In the lab, BiNiO3 (P-1) shows an ordered moment of 1.76 μB (for Ni, 5 K, neutron powder diffraction). Calculations on BiNiO3 (R3m, #160) with LDA yield an average DOS within approximately ±0.2 eV of the Fermi level of 0.478 states/eV per atom and a largest single-site spin moment (m_max) of 0.000 Bohr magnetons.
Calculations on Bi2RuFeO6 (P4/mmm, #123) with mBEEF yield an average DOS within approximately ±0.2 eV of the Fermi level of 0.234 states/eV per atom, a spin polarisation near the Fermi level of -72.83 % and a largest single-site spin moment (m_max) of 4.040 Bohr magnetons.